formula & symmetry & case & experiment & theory & remark & result \\
\hline
CaP$_{4}$O$_{11}$ & Cmce & point defect Ca$_{i}$ & - & r2SCAN with HSE06 band edges & further charges may be stable & ZPL position for hole capture by a center of charge 0 3.88 eV; lattice relaxation energy for hole capture by the 0 charge state 1.91 eV; mean energy of the phonons coupled to hole capture by a centre of charge 0 62 meV; lower bound on the electron–phonon coupling strength (Huang–Rhys S) for hole capture at defect charge 0 31.0; classical barrier for nonradiative hole capture in charge state 0 0.50 eV; luminescence band maximum for radiative capture of a hole by the defect with charge 0 1.96 eV \\
Ti$_{3}$WB$_{4}$ & Pm & (100)-oriented surface, top layer TiB, then Ti & - & r2SCAN & - & vacuum work function 3.54 eV \\
Ca$_{2}$LaAg$_{2}$Al$_{7}$ & R-3m & (10-11)-oriented surface, top layer half a plane of La, then Al & - & r2SCAN & - & outward shift δz of outer La atoms with respect to mid-slab -0.30 angstrom \\
M-GdTaO$_{4}$ & - & - & saturation moment per atom = 1.147 μB (powder, saturating magnetisation at 2 K and 9 T) & r2SCAN & - & magnetic moment per atom 0.00 μB per atom \\
Y$_{6}$Pd$_{2}$Ag & Immm & point defect Vac$_{Ag}$[0], Wyckoff position 2d at (0.5, 0, 0.5), in the Ag-rich limit & - & r2SCAN & - & unrelaxed formation energy E$_{f}$ 1.39 eV; change in total magnetic moment 0.0 μB \\
Ag$_{3}$SbSe$_{2}$S$_{2}$ & C2 & point defect N$_{Se}$ & - & r2SCAN+rVV10 with HSE06 band edges & - & unpaired-electron count n$_{unp}$ at a net charge of 0 1; unpaired-electron count n$_{unp}$ at a net charge of -1 0.00 \\
zinc blende GaAs & - & Mg$_{Ga}$–Vac$_{Ga}$ pair & - & r2SCAN & Mg_Ga–v_Ga can rearrange into a lower defect; v_Ga can rearrange into a lower defect & E$_{b}$ (positive if bound) for Mg$_{Ga}$[1-] + Vac$_{Ga}$[1-] -> (Mg$_{Ga}$-Vac$_{Ga}$)[2-] -0.07 eV; E$_{b}$ (positive if bound) for Mg$_{Ga}$[1-] + Vac$_{Ga}$[2-] -> (Mg$_{Ga}$-Vac$_{Ga}$)[3-] -0.30 eV; E$_{b}$ (positive if bound) for Mg$_{Ga}$[1-] + Vac$_{Ga}$[3-] -> (Mg$_{Ga}$-Vac$_{Ga}$)[4-] -0.77 eV \\
Nb3B2 & P4/mbm & dilute N solute on B's site & - & r2SCAN & - & heat of solution ΔH$_{sol}$ at the solubility limit 2.29 eV; volume change -2.2 Å³ per solute atom \\